First-principles data

Compound & Space group & Case & Method & Remark & Highest-frequency Γ mode without LO–TO splitting [1/cm] & lab value \\
\hline
Cs2CdO2 & I4/mmm & - & r2SCAN & without LO-TO splitting & 631 & - \\
tetragonal LiCa₂BiO & P4/mmm & - & PBEsol & without LO-TO splitting & 309 & - \\
tetragonal Ta₈Au & I4/mmm & - & PBEsol & without LO-TO splitting & 182 & - \\
Ge4S7Te & Pm & on the lattice of Hf4S7Te & rVV10 & without LO-TO splitting & 326 & - \\
TaNi6Tl & P4/mmm & - & HSE06 & without LO-TO splitting & 257 & - \\
monoclinic ZnPb₅Se₆ & C2/m & lattice parameters set to CdPb₅Se₆ values & r2SCAN & without LO-TO splitting & 156 & - \\
hcp Ru & - & - & MACE-MPA-0 (machine-learned potential) & without LO-TO splitting & 201 & - \\
monoclinic CsO₃ & P2₁ & lattice parameters set to RbO₃ values & PBEsol & without LO-TO splitting & 1072 & - \\
cubic NiCu₃ & Pm3̄m & lattice parameters set to NiPt₃ values & HSE06 & doubtful; without LO-TO splitting & 146 & - \\
orthorhombic Mn₂FeNi & Pmm2 & - & HSE06 & without LO-TO splitting & 330 & - \\
BeZn2Se3 & Imm2 & - & BLYP+U & without LO-TO splitting & 443 & BeZn2Se3 (alloy, F-43m): highest zone-centre phonon = 466 cm⁻¹ (Raman backscattering) \\
Hg2SSe & P-4m2 & on the lattice of Cd2SSe & PET-MAD-S 1.6 (machine-learned potential) & without LO-TO splitting & 250 & - \\
Sr2AgAuCo2Si4 & C222 & - & PBEsol & without LO-TO splitting & 353 & - \\
spinel ZnGa2O4 & Fd-3m & - & SevenNet-0+D3(BJ) (machine-learned potential) & without LO-TO splitting & 673 & highest zone-centre phonon = 706 cm⁻¹ (powder, Raman) \\
N & C2221 & at 2 GPa & optB88-vdW & without LO-TO splitting & 2433 & N2 (Pa-3) at ambient pressure: highest zone-centre phonon = 2328 cm⁻¹ (Raman) \\
Fe2Pd4CuPt & Cmmm & at 16 GPa & PBEsol & without LO-TO splitting & 290 & - \\